WC gives CsLuSTe (space group R3m) a computed band gap of 0.91 eV.
DFT-PBEsol gives orthorhombic Zn3CdSeS3 (space group Amm2, #38) a computed band gap of 1.04 eV.
DFT-HSE06 predicts that orthorhombic In2Cu2Au2PtPd (space group C222, #21) has a computed band gap of 0.00 eV.
r2SCAN+D3(BJ) predicts that orthorhombic Al2CdO4 (space group Pnma, #62) has a computed band gap of 3.53 eV.
DFT-HSE06 predicts that monoclinic Ir6TiHfSc4 (space group C2/m, #12) (under biaxial strain of +1% in the (100) plane, other dimensions fixed) has a computed band gap of 0.00 eV.
HSE03+SOC predicts that tetragonal Zn2La3Sr (space group P4/mmm, #123) has a computed band gap of 0.00 eV.
DFT-HSE06 predicts that NbTa4 (space group I4/mmm) (on the lattice of NbW4) has a computed band gap of 0.00 eV.
r2SCAN+SOC predicts that tetragonal GaAg3Mg4 (space group P4/mmm, #123) has a computed band gap of 0.00 eV.
N12-SX gives BaBiAsB2O7 (space group R3) a computed band gap of 4.70 eV.
WC gives tetragonal PbTe2 (space group I4/mcm, #140) a computed band gap of 0.00 eV.
DFT (LDA) predicts that CaF2-type FeSi2 (biaxially strained by +0.5% in the (111) plane) has a computed band gap of 0.00 eV. In the lab, unstrained FeSi2 (Cmce) shows a band gap of 0.88 eV (thermal gap extrapolated to 0 K, intrinsic resistivity).
DFT-PBEsol gives trigonal V3Zr3C2N4 (space group P3m1, #156) a computed band gap of 0.00 eV.
DFT (LDA) gives CdIn2S4 (space group I-42m) (+4.5% shear strain between [001] and [100]) a computed band gap of 1.09 eV. Experimentally, unstrained CdIn2S4 (thiospinel, Fd-3m) has a band gap of 2.3 eV (powder, UV-vis/NIR diffuse reflectance).
DD-r2SCANH gives orthorhombic SrBa2O3 (space group Immm, #71) a computed band gap of 4.63 eV.
vdW-DF2 gives tetragonal Pd2PtHf (space group P4/mmm, #123) a computed band gap of 0.00 eV.
DFT-PBEsol gives rhombohedral IrMnBr6 (space group R-3, #148) a computed band gap of 0.00 eV.
PBEsol+DMFT predicts that tetragonal Rh2MnTa (space group P4/mmm, #123) has a computed band gap of 0.00 eV.
HISS predicts that wurtzite AlN (space group P63mc) has a computed band gap of 6.61 eV. Measurements on it find a band gap of 6.2 eV (wurtzite, 298 K).
PBEsol+DMFT gives CaTiIrIn (space group F-43m) a computed band gap of 0.63 eV.
B1WC gives Ba4AsSbBr2 (space group P2/m) a computed band gap of 1.58 eV.
DFT-HSE06 predicts that EuMn2P2 (space group P-3m1) has a computed band gap of 0.00 eV. As measured, EuMn2P2 (trigonal CaAl2Si2-type, P-3m1) has a band gap of 0.68 eV (single crystal, 300 K, FTIR transmission).
DFT-PBEsol gives rhombohedral Sn2Ru3Nb2 (space group R3m, #160) (remark: doubtful: the gap is so narrow that the bands may be crossed or inverted) a computed band gap of 0.05 eV.
DFT (LDA) predicts that triclinic Co4SbAs3S4 (space group P1, #1) has a computed band gap of 0.62 eV.
DFT-PBEsol gives VFe4Pd (space group F-43m) (on the lattice of NbFe4Pd) (remark: doubtful) a computed band gap of 0.00 eV.
HSE03 gives Ta3W2Co (space group P4/mmm) (on the lattice of Ta3W2Mo) a computed band gap of 0.00 eV.
HSE06+D3(BJ) predicts that LiHgBr3 (space group C2/m) has a computed band gap of 3.02 eV.
DFT-PBEsol predicts that tetragonal SnIn2MgAs4 (space group I-42m, #121) (remark: doubtful: the gap is so narrow that the bands may be crossed or inverted) has a computed band gap of 0.12 eV.
DFT-r2SCAN gives ScZr3Ge2 (space group P-4m2) a computed band gap of 0.00 eV.
BEEF-vdW predicts that orthorhombic Ag2Ca (space group Imma, #74) (biaxially strained by +3% in the (010) plane) has a computed band gap of 0.00 eV.
DFT-HSE06 gives orthorhombic GaPtNiCa2 (space group Imm2, #44) (at p = 4.5 GPa) a computed band gap of 0.00 eV.
DFT-HSE06 predicts that Th3P4-type Hf3N4 (uniaxially strained by +3% along [110]) has a computed band gap of 1.95 eV. When unstrained Hf3N4 (I-43d) is measured, the band gap is 2.05 eV (soft X-ray absorption and emission spectroscopy).
DFT-HSE06 gives rhombohedral HfY2MgO6 (space group R3, #146) a computed band gap of 6.44 eV.